Simulation summary

PET-OMat-S (machine-learned potential) run on monoclinic Ag5CuSn2 [Pm], -2% [010] uniaxial strain finished: cell volume per atom = 18.7 Å^3/atom
PET-MAD-S 1.6 (machine-learned potential) run on Ge9Si7 [Pm] finished: cell volume per atom = 21.6 Å^3/atom
r²SCAN run on trigonal BeZn3S4 [P3m1], +2% (11-20) biaxial strain finished: cell volume per atom = 18.8 Å^3/atom
GFN1-xTB (tight binding) run on hexagonal ordered W0.5Mo0.5S2 [P-6m2], +1% [1-100] uniaxial strain (remark: doubtful: it relaxed to a cell whose proportions differ from the given one's by over 8%) finished: cell volume per atom = 17.4 Å^3/atom
BLYP run on trigonal Mg2Cd4S3Se3 [P3m1] finished: cell volume per atom = 28.4 Å^3/atom
GGA-PBE run on monoclinic NiCu4 [C2/m], +3% (001) biaxial strain finished: cell volume per atom = 12.0 Å^3/atom
AM05 run on cubic BaZrO3 [Pm-3m] finished: cell volume per atom = 14.7 Å^3/atom [measured: volume = 14.73 Å³/atom (diffraction)]
PET-OMat-S (machine-learned potential) run on tetragonal TaZrN [P4/nmm] finished: cell volume per atom = 14.9 Å^3/atom
GGA-PBEsol run on Mo3Sn [P63/mmc] finished: cell volume per atom = 16.5 Å^3/atom
RPBE run on rhombohedral Sn6GePb9 [R3m] finished: cell volume per atom = 42.0 Å^3/atom
r2SCAN+D3(BJ) run on monoclinic ordered Sb2S1.5Te1.5 [C2/m], -2% (001) biaxial strain finished: cell volume per atom = 28.4 Å^3/atom
PET-MAD-S 1.6 (machine-learned potential) run on CaAu3 [I4/mmm] finished: cell volume per atom = 19.7 Å^3/atom
GGA-PBE run on RhO2 [Fm-3m] finished: cell volume per atom = 9.9 Å^3/atom
GGA-PBEsol run on GaSb, -1.6% [001] uniaxial strain finished: cell volume per atom = 28.4 Å^3/atom
r²SCAN run on rhodochrosite (MnCO3) [R-3c], -0.5% (10-10) biaxial strain finished: cell volume per atom = 10.2 Å^3/atom [measured: unstrained MnCO3 (R-3c): volume = 10.29 Å³/atom (295 K, diffraction)]
GGA-PBEsol run on trigonal GaAl5N3P3 [P3m1] finished: cell volume per atom = 14.9 Å^3/atom
GGA-PBEsol run on orthorhombic HfSi2N4 [Imma] finished: cell volume per atom = 10.0 Å^3/atom
GGA-PBE run on monoclinic InAu7O4 [C2/m] finished: cell volume per atom = 19.3 Å^3/atom
optB88-vdW run on monoclinic AlBP2 [C2/m] finished: cell volume per atom = 14.9 Å^3/atom
PET-OMat-S (machine-learned potential) run on monoclinic TaNb2N3 [P2/m] finished: cell volume per atom = 11.0 Å^3/atom
GGA-PBE run on LiTaO3 [Pnma] finished: cell volume per atom = 10.7 Å^3/atom [measured: LiTaO3 (R3c): volume = 10.56 Å³/atom (diffraction)]
SevenNet-l3i5 (machine-learned potential) run on LaFeSe3 [Pm-3m] finished: cell volume per atom = 22.1 Å^3/atom
rev-vdW-DF2 run on rhombohedral ordered MnPS1.5Se1.5 [R3], +3% (0001) biaxial strain finished: cell volume per atom = 22.3 Å^3/atom
GGA-PBE run on hexagonal Ta2N [P-31m], +1.2% [0001] uniaxial strain finished: cell volume per atom = 13.5 Å^3/atom